DFT results

At the PBEsol level, monoclinic MnVNP (Cc, #9) (ε_biax = +1.6% in the (001) plane, all other strains zero) shows an average nearest-neighbor distance of 2.001 Å, a shortest bond length from V to its first coordination sphere of 1.970 Å and a longest V bond length in the first coordination shell of 2.096 Å. According to rev-vdW-DF2, P4S5 (P21/m) (-0.75% uniaxial strain along [001]) (remark: doubtful) has a harmonic mean of the directional hole effective masses of 1.872 m_e. At the HSE06 level, cubic Na4Br3Cl (Pm-3m, #221) shows a computed band gap of 5.51 eV. At the PW91 level, Tl4V2O7 (P-3m1) (-1% uniaxial strain along [1-100]) shows a harmonic mean of the directional hole effective masses of 0.710 m_e. At the GFN1-xTB (tight binding) level, tetragonal InGa4P5 (I-4, #82) shows a lowest ω_opt(Γ) (< 0 if imaginary) of 87.73 cm-1. At the EAM (force field) level, rhombohedral Co3Pt3Fe2 (R3m, #160) shows a lowest ω_opt(Γ) (< 0 if imaginary) of 34.53 cm-1. According to PBEsol, TiHfGe2Si2 (C2) has a ΔHf of -0.55 eV/atom. According to PBEsol, KAg2PS4 (I-42m) has a CBM effective mass of 0.23 m_e. At the PBE level, rhombohedral Li7SbO6 (R3, #146) shows a computed minimum direct energy gap of 3.918 eV. At the LDA level, Pb2ZrHfO6 (P4/mmm) shows a ΔHf of -2.84 eV/atom. According to LDA, orthorhombic SrPbHf2O6 (Pmm2, #25) (under biaxial strain of +1.5% in the (001) plane) has a computed band gap of 3.00 eV. According to PBEsol, tetragonal K2SnGeCl6 (P4/mmm, #123) (2 GPa) has an a-axis length of 5.220 Å, a unit-cell parameter c of 10.43 Å, a density ρ of 2.817 g/cc, an average nearest-neighbor distance of 2.772 Å, a shortest bond length from Cl to its first coordination sphere of 2.515 Å and a longest Cl bond length in the first coordination shell of 2.701 Å. At the PET-MAD-S 1.6 (machine-learned potential) level, wurtzite gallium(III) arsenide (-1.5% uniaxial deformation along [11-20]) (remark: without LO-TO splitting) shows a highest Γ-point phonon frequency of 264 cm-1. In experiments on GaAs (P63mc), the highest zone-centre phonon is 267 cm⁻¹ (nanostructure, Raman scattering at room temperature). According to LDA, wurtzite gallium(III) phosphide (P63mc, #186) (under biaxial strain of -0.8% in the (10-10) plane) has a harmonic mean of the directional hole effective masses of 0.230 m_e. In experiments on unstrained GaP (F-43m), the hole mass is 0.5 m_e (mean value). According to r2SCAN, YGa2 (P6/mmm) (+1.5% uniaxial strain along [0001]) has an a-axis length of 4.165 Å, a unit-cell parameter c of 4.203 Å, a density ρ of 6.004 g/cc, an average nearest-neighbor distance of 2.668 Å, a shortest bond length from Ga to its first coordination sphere of 2.405 Å and a longest Ga bond length in the first coordination shell of 2.405 Å. As measured, unstrained YGa2 (P6/mmm) has a = 4.211, c = 4.112 Å (diffraction). At the PBEsol level, trigonal GeSi3C4 (P3m1, #156) (under biaxial strain of -0.75% in the (0001) plane) shows a cell volume per atom of 10.6 A^3/atom. According to PBEsol, double perovskite Ba2CoMoO6 has a density of states within about 0.2 eV of the Fermi energy of 0.426 states/eV per atom, a spin polarization around the Fermi energy of -99.94 % and a maximum atom-resolved spin moment of 2.572 μ_B. When it is measured, the ordered moment is 2 μB (for Co, 4 K, neutron diffraction). At the PBEsol level, monoclinic OsSbS (P21/c, #14) shows a cell volume per atom of 18.4 A^3/atom. At the PBE level, orthorhombic TiAl2 (Cmmm, #65) (under biaxial strain of -2.4% in the (001) plane) shows a cell volume per atom of 15.5 A^3/atom. In the lab, unstrained TiAl2 (Cmmm) shows a volume of 16.09 Å³/atom (diffraction). According to PET-OMat-S+D3(BJ) (machine-learned potential), monoclinic Hf3Si3As8 (C2, #5) has a lowest ω_opt(Γ) (< 0 if imaginary) of 40.46 cm-1. At the PET-MAD-S 1.6 (machine-learned potential) level, orthorhombic NaScSe2O6 (Pnma, #62) (sheared by +6.75% between the [010] and [100] axes) shows an energy difference ΔE with respect to the unstrained lattice of 0.725 meV/atom and a stress in shear of 0.987 GPa. According to HSE06@PBE, MgZn3S2Se2 (P3m1) has a computed band gap of 2.44 eV. At the PBE level, monoclinic Ni2GeSi (P21, #4) shows a density of states within about 0.2 eV of the Fermi energy of 0.360 states/eV per atom. According to PBEsol, hexagonal zirconium monoarsenide (ZrAs) (P63/mmc, #194) (B4-type starting model) has a density of states within about 0.2 eV of the Fermi energy of 0.705 states/eV per atom, an average vF of 4.381 10⁵ m/s and an E − E(P63/mmc) of 372.4 meV/atom. According to PBE, M'-YTaO4 (P2/c) (at 10 GPa) has an a-axis length of 5.075 Å, a b-axis lattice constant of 5.345 Å, a unit-cell parameter c of 5.257 Å, a density ρ of 7.823 g/cc, an average nearest-neighbor distance of 1.972 Å and a shortest bond length from Ta to its first coordination sphere of 1.873 Å. Experimentally, YTaO4 (M' monoclinic, P2/c) has a density of 7.55 g/cm³ (lightly doped phosphor). Experimentally, YTaO4 (P2/c) has a = 5.108 Å (powder XRD, on the paper's own axes). At the SevenNet-0 (machine-learned potential) level, Os2P2NCl (Pc) shows a ΔHf of -0.04 eV/atom. At the revPBE level, rhombohedral potassium niobium oxide shows a lowest ω_opt(Γ) (< 0 if imaginary) of 170.5 cm-1. According to PET-OMat-S (machine-learned potential), AlB2-type niobium diboride (+0.5% uniaxial deformation along [1-100]) has an energy difference ΔE with respect to the unstrained lattice of 0.329 meV/atom and a uniaxial stress (+ tensile, − compressive) of 2.341 GPa. At the vdW-DF-C09 level, α-PbO2-type titania (+0.5% uniaxial deformation along [001]) shows a lowest ω_opt(Γ) (< 0 if imaginary) of 151.9 cm-1. At the SCAN level, hexagonal LiIr (P-6m2, #187) shows an average vF of 4.465 10⁵ m/s. At the r2SCAN+D3(BJ) level, 1T-HfSe2 (P-3m1) (remark: without LO-TO splitting) shows a highest Γ-point phonon frequency of 223 cm-1. According to SevenNet-0 (machine-learned potential), W2GeSi3 (Amm2) has a cell volume per atom of 14.1 A^3/atom.